Computed values

1. SrCu2Ga (R-3m), +0.5% uniaxial strain along [0001]: DFT-r2SCAN volume 20.9 Å³/atom [measured: unstrained SrCu2Ga (R-3m): volume 20.96 Å³/atom (diffraction)]
2. Ca₂NbSnO₆ (I4/m, #87): WC formation energy -2.67 eV/atom
3. ordered Sn₀.₅Si₀.₅O₂ (P2₁, #4): mBJ calculated band gap 4.53 eV
4. ordered Ga₀.₂₅Al₀.₇₅N (Pm, #6): DFT-PBE (remark: doubtful: it includes the strain energy of another functional's geometry) formation energy -1.15 eV/atom
5. RhAl (P-6m2, #187): revPBE calculated band gap 0.00 eV
6. Fe₂P (Fm-3m, #225), on the lattice of Ir2P: DFT-PBEsol mean distance to the nearest neighbour 2.399 Å, mean distance from the Fe site to its 4 nearest neighbours 2.399 Å
7. calcite-type GaBO₃, -1.2% biaxial strain in the (0001) plane: DFT-r2SCAN strain normal to the (0001) plane 0.963 %
8. VNbO₄ (Pmmm, #47): SevenNet-l3i5 (machine-learned potential) (remark: without LO-TO splitting) highest zone-center phonon 713 cm-1
9. Cd3Zn3C2Te2 (Cmm2), +2.4% biaxial strain in the (001) plane: DFT-PBE volume 21.3 Å³/atom
10. ordered Mg₀.₅Cd₀.₅Te (P-4m2, #115), -2.4% uniaxial strain along [001]: DFT-PBEsol lowest optical phonon at the zone centre (negative if imaginary) 41.13 cm⁻¹
11. Pb₅SnS₄Se₂ (C2/m, #12), -3% uniaxial strain along [010]: DFT-r2SCAN (remark: doubtful: the gap is so narrow that the bands may be inverted) hole mass (harmonic mean over directions) 0.133 m_e
12. Ba₃ZrHf₂O₉ (P4/mmm, #123): DFT-r2SCAN formation energy -3.64 eV/atom